How well do first-principles methods describe monoclinic LaSc3(BO3)4 (C2/c)?

Lattice thermal conductivity at 300 K: calculated: r²SCAN 3 W/(m K) | measured: 3.2 W/(m K) (thermal conductivity, monoclinic, single crystal, 300 K, undoped)
Density: calculated: r²SCAN 3.8 g/cm³ | measured: 3.8 g/cm³ (monoclinic, single crystal, undoped)
Volume: calculated: r²SCAN 11.12 Å³/atom | measured: 11.04 Å³/atom (diffraction)